1. EuPd2Si2 [P4/nmm]: DFT-r2SCAN formation energy from the elements -0.83 eV atom⁻¹
2. ordered Pb2MgSe2.5Te0.5 [P-3m1]: DFT-PBEsol compression modulus 55 GPa
3. ZrPd2Sb [P63/mmc]: PET-OMat-S (machine-learned potential) compression modulus 136 GPa
4. RbAgSiF6 [P312]: DFT-PBEsol (remark: without LO-TO splitting) highest optical phonon frequency at Γ 694 cm^-1
5. Lu2TiNbO7 [Cmcm]: DFT-HSE06 highest spin magnetic moment among all atomic sites 0.922 μ_B
6. Sc2GeCl2 [R-3m]: PET-MAD-S 1.6 (machine-learned potential) (remark: doubtful: it includes the strain energy of another functional's geometry) formation energy from the elements -1.75 eV atom⁻¹
7. Ga2Al3N5 [Imm2]: DFT-HSE06 cell volume per atom 10.8 Å³/atom
8. Ti7Ni6 [R-3m], (0001) in-plane biaxial strain of -0.75%: DFT-HSE06 cell volume per atom 13.4 Å³/atom
9. Ba2Pd3P3 [Immm]: DFT-HSE06 mean density of states in a window of roughly ±0.4 eV centred on E_F 0.253 states/eV per atom
10. Ti3MoSe6 [R-3], on the lattice of Zr3MoSe6: DFT-r2SCAN mean density of states in a window of roughly ±0.2 eV centred on E_F 0.440 states/eV per atom, spin polarization near the Fermi level 69.49 %, highest spin magnetic moment among all atomic sites 1.856 μ_B
11. ordered AgCl0.5I0.25Br0.25 [Aem2]: DFT-HSE06 density ρ 4.830 g/cm3, average nearest-neighbor distance 2.667 angstrom, lattice parameter a 8.845 angstrom, b lattice parameter 8.871 angstrom, c 12.43 angstrom
12. Ti3PtO [Pm-3m]: RPA@PBEsol (remark: doubtful: it includes the strain energy of another functional's geometry) formation energy from the elements -1.54 eV atom⁻¹
13. EuZnIn [Imm2], +1.6% biaxial strain in the (001) plane: DFT-r2SCAN mean density of states in a window of roughly ±0.2 eV centred on E_F 1.009 states/eV per atom, spin polarization near the Fermi level 71.09 %, highest spin magnetic moment among all atomic sites 6.967 μ_B, E_strained − E_unstrained 3.388 meV per atom, mean biaxial stress (tension positive) 1.326 GPa
14. VSe [P63/mmc], +1.2% biaxial strain in the (10-10) plane: LDA+SOC (remark: not the ground state) mean density of states in a window of roughly ±0.2 eV centred on E_F 1.294 states/eV per atom, highest spin magnetic moment among all atomic sites 2.109 μ_B, magnitude of the largest atomic orbital magnetic moment 0.045 μ_B
15. Ta2MoPt [P4/mmm]: DFT-PBEsol cell volume per atom 16.4 Å³/atom
16. Nb3In [Pm-3n], +1% biaxial strain in the (001) plane: MS0 cell volume per atom 18.7 Å³/atom [experiment: unstrained Nb3In (Pm-3n): volume 18.64 Å³/atom (diffraction)]